Calculated properties

According to GGA-PBEsol, rock-salt ZnS [Fm-3m] has a volume of 16 Å3/atom. As measured, ZnS (10-layer polytype, P63mc) has a volume of 19.76 Å³/atom (diffraction).

At the GGA-PBE level, Hf9Mn4Fe intermetallic [P63/mmc] shows a volume of 18 Å3/atom.

According to r2SCAN+rVV10, NaCl-type CsF (at 3 GPa) has a volume of 24 Å3/atom. When CsF (Fm-3m) at ambient pressure is measured, the volume is 27.11 Å³/atom (diffraction).

According to PET-OMat-S+D3(BJ) (machine-learned potential), MgS [P3m1] has a volume of 22 Å3/atom. Experiment gives MgS (Fm-3m) a volume of 17.61 Å³/atom (diffraction).

According to GGA-PBE, GaI3O9 [P63] has a volume of 15 Å3/atom. In experiments on it, the volume is 14.56 Å³/atom (290 K, diffraction).

According to PBE+U, the sodium lithium iron oxide Na8Li6Fe2O9 [P1] has a volume of 12 Å3/atom.

At the GFN1-xTB (tight binding) level, ordered GaP0.2As0.8 [I-4] ((001) plane strained biaxially by +1.5%) shows a volume of 24 Å3/atom.

According to PBE+D3(BJ), Sb [Cmce] (at 2 GPa) has a volume of 28 Å3/atom. In experiments on Sb (R-3m) at ambient pressure, the volume is 30.14 Å³/atom (diffraction).